Computed values

Ga6Te4SeS, two-dimensional crystal
functional: DFT-r2SCAN
remark: doubtful
VBM depth below vacuum: 5.5 eV

CdGeSe3 in R3m, two-dimensional crystal, number of layers: 3
functional: DFT-PBE
computed band gap: 0.0 eV

Ti3Ta3Al2C4 in P3m1, Ag substituting for Ti (site 3 of 3), 16.7% Ag
functional: DFT-r2SCAN
density of states N(E) averaged over approximately E_F ± 0.4 eV: 0.329 states/eV per atom

CdZn2S2Se in P3m1
functional: DFT-PBEsol
lattice parameter a: 3.935 Å
c lattice constant: 9.852 Å

Ga4Sb3As in P-43m
functional: MACE-MPA-0 (machine-learned potential)
highest phonon frequency at q = 0 for the cell used in the calculation: 218.2 cm-1
ΔH_mix relative to GaAs (F-43m) and GaSb (F-43m): 15.70 meV atom⁻¹

Bi2Sb2SeTeS4, two-dimensional crystal
functional: r²SCAN+D3(BJ)
remark: doubtful
VBM depth below vacuum: 5.6 eV

chalcopyrite-type ZnGeP2
functional: DFT-PBE
remark: doubtful
direction-averaged optical dielectric constant: 12.23
n_∞ (orientational average): 3.497
measured: electronic permittivity = 10.07 (chalcopyrite), refractive index = 3.09 (chalcopyrite)

CuO in P42/mmc, (101) surface, 5.1 Å film
functional: DFT-PBE
work function: 5.6 eV
measured: CuO (tenorite, C2/c): work function = 5.3 eV

AlBN2 in Pmc2_1, neutral hydrogen in an interstitial position, 64 atoms per supercell, pure elements as reference
functional: MACE-MPA-0 (machine-learned potential)
formation enthalpy: 1.6 eV

BAlNP in R3m, (11-20)-oriented surface, 6.3 Å thick
functional: DFT-PBEsol
⟨d_NN⟩: 1.694 Å
z_max − z_min of the slab's atomic positions: 5.237 Å
minimum interatomic distance: 1.425 Å

ScAl3N4 in Pm-3m, neutral Al vacancy, 32-atom cell
functional: DFT-r2SCAN
mean radial displacement of the defect's first coordination shell (positive outward): 0.166 Å
maximum change in position of a host atom: 0.191 Å

CdH2O2, fluorine substituting for oxygen in a sheet, 1-in-14 replacement
functional: DFT (LDA)
remark: doubtful
work function: 2.4 eV

SnSi5C6 in Cm, boron substituting for silicon (site 3 of 5), 1-in-10 replacement
functional: AM05
remark: doubtful: it includes the strain energy of another functional's geometry
ΔE_sub: 2.1 eV

HfZrO4 in I4_1/a, (110)-oriented surface, 3.6 Å thick
functional: DFT-PBEsol
VBM depth below vacuum: 6.1 eV

LuH2, (111)-oriented slab, about 14 Å thick, with bromine in place of the outermost hydrogen
functional: DFT-PBE
out-of-plane distance between the outermost atoms: 15.24 Å
substituent–host NN distance in the slab: 2.809 Å

Sn2ZnO3 in P2_1/m
functional: r²SCAN+D3(BJ)
computed band gap: 1.2 eV

LiNbO3 in C2/c, (001)-oriented surface, 4.9 Å thick
functional: HSEsol
computed band gap: 4.5 eV
measured: bulk LiNbO3 (R3c): optical gap = 3.8 eV (single crystal, onset of fundamental absorption, approximate)

AlTaCSi in R3m
functional: revTPSS
density of states N(E) averaged over approximately E_F ± 0.4 eV: 0.279 states/eV per atom

GeSiO4 in Cmmm, Bi substituting for Ge, 1 in 4
functional: DFT-PBEsol
ΔE_sub: 5.3 eV

CsCl-type CeTe
functional: r²SCAN+D3(BJ)
computed band gap: 0.0 eV

GaAlSbAs in I212121
functional: PET-OMAD-S (machine-learned potential)
polycrystalline shear modulus in the Voigt-Reuss-Hill approximation: 33.01 GPa
VRH-averaged elastic modulus E: 82.88 GPa
highest phonon frequency at q = 0 for the cell used in the calculation: 344.0 cm-1
ΔH_mix relative to GaAlSb2 (P-4m2) and GaAlAs2 (P-4m2): 11.21 meV atom⁻¹

CdHgSe2 in P3m1, (11-20) surface, 6.5 Å film
functional: DFT-PBE
remark: doubtful: it includes the strain energy of another functional's geometry
surface energy γ: 0.2 J/m2

orthorhombic KNbO3, (100) biaxial strain, ε_∥ = -1%
functional: DFT-HSE06
computed largest gap near E_F: 3.150 eV
computed HOMO-LUMO gap: 3.150 eV

Cs2ClBr in R-3m, (10-10) surface, 7.4 Å film
functional: DFT-PBE
electron affinity χ: 1.4 eV

TiPdSi2 in P21/m, (010) surface, 5.3 Å film
functional: PET-OMat-S (machine-learned potential)
surface energy γ: 1.3 J/m2

CaI2 in Pnnm, (001) surface, 11.4 Å film
functional: DFT-r2SCAN
surface energy γ: 0.3 J/m2

rhombohedral Sb2Se3 in R-3m, sheet, 1 layer
functional: PBE+D3(BJ)
VBM depth below vacuum: 5.4 eV
measured: Sb2Se3 (orthorhombic, Pbnm setting, Pnma): ionisation energy = 5.13 eV ((100) face, XPS valence band edge and secondary electron cut-off)

fergusonite LaNbO4
functional: SevenNet-0 (machine-learned potential)
remark: doubtful
ν_VRH: 0.374
longitudinal wave velocity of the polycrystalline aggregate: 5.061 km s⁻¹
polycrystalline transverse sound velocity: 2.270 km s⁻¹
Debye temperature from elastic wave velocities: 312.4 K

MgZnO2 in R-3m, (11-20) surface, 7.6 Å film
functional: PBE+D3(BJ)
computed band gap: 0.7 eV
measured: Mg0.5Zn0.5O (alloy): band gap = 4.5 eV (film, metastable solid solution)

NbWMo in Fmm2, (100)-oriented surface, 6.4 Å thick
functional: DFT (LDA)
remark: doubtful: it includes the strain energy of another functional's geometry
surface energy γ: 4.0 J/m2

rock-salt MnO in Fm-3m, (110)-oriented surface, 7.9 Å thick
functional: PET-OMat-S (machine-learned potential)
remark: not the ground state
surface energy γ: 1.4 J/m2

LaCoAl4 in Pmma, neutral aluminum antisite on the cobalt site, 24 atoms per supercell, pure elements as reference
functional: RPBE
remark: doubtful: it includes the strain energy of another functional's geometry
formation enthalpy: 2.8 eV